crystal  symmetry  case  theory  result  expt.
Cs2ZrBr5I  I4mm  -  GGA-PBEsol  lowest zone-center optical phonon frequency (negative if imaginary) 20.94 cm^-1; average electronic part of the relative permittivity 3.793; polarization-averaged long-wavelength refractive index 1.948; birefringence (n_e − n_o) 0.043  -
monoclinic K2LuInO4  #10  -  HSE06+BSE  n(589 nm) with excitonic effects 1.977  -
tetragonal NaLi3Te2  #115  -  GGA-PBEsol  incompressibility 25 GPa  -
cubic TiRuNiAl  #216  on the lattice of TiFeNiAl  HSE  magnetization M 0.25 μB/atom  -
monoclinic Hg3Zn3SeS3Te2  #8  -  GGA-PBEsol  incompressibility 56 GPa  -
rhombohedral SrCaS2O8  #148  -  r²SCAN-L  theoretical band gap E_g 6.45 eV  -
orthorhombic V2FeNi9  #71  -  r²SCAN  magnetization M 0.41 μB/atom  -
hexagonal HfTiAsP  #186  -  MS2  D(E) averaged from about 0.2 eV below to about 0.2 eV above E_F 0.279 states/eV per atom  -
rhombohedral Mg3HgTe4  #160  -  GGA-PBEsol  average volume per atom 33.7 A^3/atom  -
cubic Ni2In  #227  -  r²SCAN+rVV10  average volume per atom 13.4 A^3/atom  Ni2In (P63/mmc): volume = 13.56 Å³/atom (diffraction)
RbZnSbI6  P312  -  GGA-PBEsol  E_f -0.82 eV/atom  -
AgBrCl  P2/m  -  rev-vdW-DF2  D(E) averaged from about 0.4 eV below to about 0.4 eV above E_F 0.670 states/eV per atom  -